* orthorhombic GdScO3, under uniaxial strain of +3% in the [100] direction, other dimensions fixed: r²SCAN magnetic moment 1.4 μ_B/atom
* MnPt5 [Cmmm]: GGA-PBEsol magnetic moment 0.7 μ_B/atom
* Ti3Mg2 [R-3m, No. 166], -0.8% biaxial strain parallel to (0001): r²SCAN-L magnetic moment 0.4 μ_B/atom
* MnIr2Al3 [P4/mmm, No. 123]: SOGGA magnetic moment 0.3 μ_B/atom
* PtNi5 [P-6m2, No. 187]: DFT-LDA magnetic moment 0.6 μ_B/atom
* Fe7Al2 [P-3m1, No. 164], at 6 GPa: r²SCAN magnetic moment 1.9 μ_B/atom
* CoGa2Se4 [I-42m, No. 121]: PBEsol0 magnetic moment 0.0 μ_B/atom
* L10 NiFe [P4/mmm], +3% uniaxial strain along [100]: optPBE-vdW magnetic moment 1.6 μ_B/atom; vs expt.: unstrained NiFe (alloy, Fm-3m): saturation moment per atom 1.64 μB (magnetic induction)